| Formula | Symmetry | Case | experiment | Theory | Remark | Result |
|---|---|---|---|---|---|---|
| Ni4AuAgSn4 | Pm | - | - | DFT (LDA) | - | density of states within about 0.2 eV of the Fermi level 0.357 states/eV per atom |
| orthorhombic tin selenide | Pnma | - | smallest direct gap = 1.2 eV (orthorhombic, 300 K) | GW (G0W0@PBE) | - | calculated smallest direct gap 0.988 eV |
| 51R-silicon carbide | - | under biaxial strain of +4.5% in the (0001) plane | - | DFT-PBE | - | strain normal to the (0001) plane -0.766 % |
| ordered Cs0.5Rb0.5F | P4/mmm | - | - | SevenNet-l3i5+D3(BJ) (machine-learned potential) | - | formation energy -2.7 eV/atom |
| NaCd2 | Fd-3m | - | - | DFT-PBE | without LO-TO splitting | highest zone-center phonon frequency 160 cm-1 |
| BiSbS3 | - | 2D sheet | - | DFT-PBEsol | - | lattice constant a 3.827 Å; lattice constant b 14.12 Å; mean distance to the nearest neighbour 2.553 Å; height between the outermost atoms 6.636 Å |
| W2SSeTe2 | P3m1 | - | - | rev-vdW-DF2 | - | calculated band gap 0.4 eV |
| ordered CdS0.5Se0.25Te0.25 | P4mm | - | - | DFT-r2SCAN | - | calculated band gap 0.0 eV |
| In4Al4NP7 | Cm | - | - | GFN1-xTB (tight binding) | without LO-TO splitting | highest zone-center phonon frequency 443 cm-1 |
| Hf7Fe3B2C6 | P6/mmm | - | - | DFT-PBE | - | lattice constant a 8.366 Å; lattice constant c 3.389 Å |
| ordered Ta0.5Nb0.5Mo | Cmm2 | - | - | RPBE | - | density of states within about 0.2 eV of the Fermi level 0.642 states/eV per atom; mean Fermi velocity 6.138 10⁵ m/s |
| PtAl2 | P4/mmm | - | PtAl2 (Fm-3m): volume = 17.20 Å³/atom (diffraction) | DFT-PBEsol | - | volume 17 Å³/atom |
| HfMoN2 | P-6m2 | - | - | DFT-r2SCAN | - | volume 13 Å³/atom |
| MoIr | R-3m | - | - | rSCAN | - | formation energy -0.1 eV/atom |
| zinc selenide | - | (001) plane strained biaxially by +3.6%, remaining dimensions unchanged | unstrained ZnSe (zincblende, F-43m): electron mass = 0.17 m_e (300 K, density-of-states) | LDA (VWN) | - | mean electron effective mass 0.07 m_e |
| Pb2NCl | R-3m | at 3 GPa | - | DFT-PBE | - | lattice constant a 3.728 Å; lattice constant c 21.95 Å; density 8.744 g/cm³; mean distance to the nearest neighbour 2.704 Å; shortest distance from Pb to its first shell of neighbours 2.563 Å; longest distance from Pb to its first shell of neighbours 2.563 Å |
| ordered YRe2Si0.5Ge0.5C | Amm2 | (001) plane strained biaxially by -3.6%, remaining dimensions unchanged | - | MACE-MPA-0 (machine-learned potential) | - | energy relative to the unstrained cell 57.19 meV/atom; mean in-plane stress, positive in tension -17.76 GPa |
| Cs2Au2Br5Cl | Fmm2 | - | - | PBE+D3 | - | formation energy -1.2 eV/atom |
| CaF2-type cobalt disilicide | - | under biaxial strain of +2% in the (001) plane | - | RPBE | - | lowest optical phonon at the zone centre (negative if imaginary) 293.9 cm⁻¹ |
| SiGe | P-3m1 | +0.8% biaxial strain in the (11-20) plane | Si0.5Ge0.5 (diamond-type random alloy, Fd-3m): highest zone-centre phonon = 490 cm⁻¹ (film, 300 K, Raman scattering) | PET-OMat-S (machine-learned potential) | without LO-TO splitting | highest zone-center phonon frequency 467 cm-1 |
| InGa3AsSb3 | R3m | - | - | PET-OMAD-S (machine-learned potential) | - | shear modulus (Hill average) 25.71 GPa; Young's modulus (Hill average) 65.67 GPa; elastic constant C11 87.94 GPa; elastic constant C12 31.48 GPa; elastic constant C13 27.34 GPa; elastic constant C33 94.08 GPa |
| molybdenum phosphide | P6_3/mmc | - | MoP (hexagonal, P-6m2): density = 7.34 g/cm³ (298 K) | DFT-PBEsol | - | density 7.438 g/cm³; mean distance to the nearest neighbour 2.476 Å; lattice constant a 3.082 Å; lattice constant c 6.890 Å; mean distance from the P site to its 6 nearest neighbours 2.476 Å |
| monoclinic NaOH | P21/m | -1% uniaxial strain along [100] | unstrained NaOH (P21/m): volume = 10.98 Å³/atom (diffraction) | DFT-PBE | - | volume 11 Å³/atom |
| InGaO3 | Cm | - | InGaO3 (P63/mmc): volume = 11.42 Å³/atom (diffraction) | DFT-PBE | - | volume 13 Å³/atom |